First-principles data

compound & space group & method & V/N [Å3/atom] & measured \\
\hline
CoFeZr6 & Amm2, No. 38 & r²SCAN & 20.0 & - \\
ScY2 & C2/m, No. 12 & r²SCAN & 30.5 & - \\
KCu2NbS4 & Ama2 & r²SCAN & 23.6 & - \\
PuEr2Cs3S6 & C2/m, No. 12 & r2SCAN+rVV10 & 28.7 & - \\
La8Ge3Se4S & R-3m, No. 166 & r2SCAN+rVV10 & 29.0 & - \\
AlAu5Mn & P4/mmm, No. 123 & r²SCAN & 17.6 & - \\
SnCu5Y12 & Immm, No. 71 & r²SCAN & 26.0 & - \\
Cs2NaPO4 & P21/m & r²SCAN & 18.1 & - \\
CeRh2Si & Cmcm & r²SCAN & 18.2 & volume 18.22 Å³/atom (diffraction) \\
In2CoSc6 & P-62m, No. 189 & r²SCAN & 22.1 & - \\
Rh4MgB4 & P42/nmc, No. 137 & r²SCAN & 11.2 & - \\
Sr3Na4As4 & Immm, No. 71 & r2SCAN+rVV10 & 25.5 & - \\
In2IrY6 & Amm2, No. 38 & r²SCAN & 28.1 & - \\
ZnMn4Mo & F-43m, No. 216 & r²SCAN & 12.9 & - \\
C8H11Cl3CuN4O3 & P-1, No. 2 & r2SCAN+rVV10 & 10.7 & - \\
C12H8Cl4N2 & C2/c, No. 15 & r2SCAN+rVV10 & 11.4 & - \\
K4O12Br & Im-3, No. 204 & r²SCAN & 17.4 & - \\
FeIr5 & P-62m & r²SCAN & 13.9 & - \\
CeCsS2 & P63/mmc, No. 194 & r2SCAN+rVV10 & 31.4 & - \\
quicklime (CaO) & P63/mmc, No. 194 & r²SCAN & 13.8 & CaO (Fm-3m): volume 13.97 Å³/atom (293 K, diffraction) \\
C26H32N6NiO8 & P-1, No. 2 & r2SCAN+rVV10 & 8.6 & - \\
Ca5Sr2Ba4 & Pbam, No. 55 & r²SCAN & 54.1 & - \\
Pa2CoBiO8 & I-4, No. 82 & r2SCAN+U & 13.1 & - \\
Ni2CuAgF8 & Cmmm, No. 65 & r2SCAN+U & 12.0 & - \\
Mg6In5Sn & Cmmm & r²SCAN & 22.8 & - \\
Ni5Fe & Cmmm, No. 65 & r²SCAN & 10.7 & - \\
Zn2Au2CaBa & P-3m1, No. 164 & r²SCAN & 24.6 & - \\
Mg6Sb2PN & Fm-3m, No. 225 & r²SCAN & 19.3 & - \\
AgGdO2 & P63/mmc, No. 194 & r²SCAN & 17.2 & - \\
Bi4MgP8O28 & P1, No. 1 & r²SCAN & 14.7 & - \\
RhCo2Mo & Cmcm, No. 63 & r²SCAN & 12.5 & - \\
SmMn4Co8 & I4/mmm & r²SCAN & 13.2 & - \\